Benchmark for C5H9LuN2O8 (C2221)

Volume: calculated: r²SCAN+rVV10 9.87 Å³/atom | experiment: 10.09 Å³/atom (293 K, diffraction)